First-principles data

Compound	Symmetry	Functional	Result	experiment
Cu₂Cr₄TeSe₅Cl₂	P2₁	r2SCAN	largest atomic magnetic moment 2.99 Bohr magnetons; magnetic polarization J 0.48 T; energy change from FM to the most stable non-FM ordering 19 meV per magnetic atom	-
MoNiP	P-62m	r2SCAN	ρ 8.47 g/cm³; decomposition energy (negative if stable) -46 meV per atom; energy of cohesion 5.14 eV atom⁻¹; electronic density of states at the Fermi level N(EF) 0.79 per eV per atom	density = 8.26 g/cm³ (ordered Fe2P (C22) type, measured density)
MgBeO₂	Pna2₁	DD-r²SCANH	DD-r²SCANH direct–fundamental gap difference Eg,dir − Eg 0.00 eV	-
Fe₉O₁₀	P1̄	r²SCAN+U	formation energy per atom -1.5 eV atom⁻¹	-
nickeline (NiAs)	P63/mmc	r2SCAN	net magnetization 0.0 μB/atom	-
K3Mn2AuO4	P4/mmm	r2SCAN	ρ 4.81 g/cm³; decomposition energy (negative if stable) 180 meV per atom; energy of cohesion 3.87 eV atom⁻¹	-
Sr₂BiI₂	R3̄m	r²SCAN+D3	net magnetization 0.1 μB/atom	-
Cu₂AlCrO₄	R3̄m	r²SCAN+U	formation energy per atom -2.0 eV atom⁻¹	-
K₃InBr₄	Fmm2	r²SCAN+rVV10	calculated minimum direct band gap 2.68 eV	-
Ti₂WC₃	P6₃/mmc	r2SCAN	net magnetization 0.0 μB/atom	-
Li₂CuAuTe₂	P4̄m2	r2SCAN	net magnetization 0.0 μB/atom	-
Ta₃As₂O₁₀F	R3	r²SCAN+rVV10	formation energy per atom -2.5 eV atom⁻¹	-
PtTe₂Br₆	P1̄	rev-vdW-DF2	ρ 5.22 g/cm³; decomposition energy (negative if stable) 62 meV per atom	-
Ag₂PbTe₂	P3̄m1	r²SCAN+rVV10	incompressibility 52 GPa	-
SrPbP₂Se₆	Pc	HSE06	calculated band gap Eg 2.7 eV	-
LiZn₄N₃	Imm2	r2SCAN	net magnetization 0.0 μB/atom	-
Tl₂O	R3̄m	HSE06	calculated minimum direct band gap 0.78 eV	-
CeTiB4	P6/mmm	r2SCAN	formation energy per atom -0.8 eV atom⁻¹	-
Sr₂MnCrO₆	I4/mmm	r²SCAN+U	ρ 5.68 g/cm³	-
Lu₂VO₅	C2/m	the learned potential PET-OMATPES, at its own relaxed structure and not DFT's	V0 (MLIP-relaxed structure) 11.86 Å³/atom; MLIP formation energy (MLIP-relaxed structures) -3.527 eV atom⁻¹; ΔE_MLIP vs. competing phases (all phases MLIP-relaxed) -7 meV per atom	-
NaBiNi₂O₆	P312	r²SCAN+U	ρ 5.43 g/cm³; decomposition energy (negative if stable) 40 meV per atom	-
BaZnOS	Cmcm	HSE06	calculated band gap Eg 3.4 eV	band gap = 3.9 eV (powder, diffuse reflectance)
Co2SbO5	P1	r²SCAN+U	net magnetization 0.0 μB/atom	-
Rb2TlSbCl6	Fm-3m	r2SCAN	calculated band gap Eg 1.7 eV	-
alpha-CsCl	Pm3̄m	r2SCAN	calculated minimum direct band gap 5.91 eV	band gap = 8.3 eV
HfWTe	P4/nmm	r²SCAN+rVV10	formation energy per atom -0.3 eV atom⁻¹	-
AlH₂Cl	C2/m	r²SCAN+D4	average volume per atom 21 Å³/atom	-
Pd₅PbTe₂	I4/mmm	r2SCAN	formation energy per atom -0.4 eV atom⁻¹	-
Fe₂Co₃RuSi₂	P4̄m2	r²SCAN+rVV10	average volume per atom 11 Å³/atom	-
Na2ZnAlF7	Imma	r2SCAN	net magnetization 0.0 μB/atom	-
TlScF₄	Cmcm	r²SCAN0	calculated minimum direct band gap 6.89 eV; ρ 5.09 g/cm³; decomposition energy (negative if stable) 5 meV per atom	-
BiScSe₃	C2/m	HSE06	calculated band gap Eg 1.8 eV	-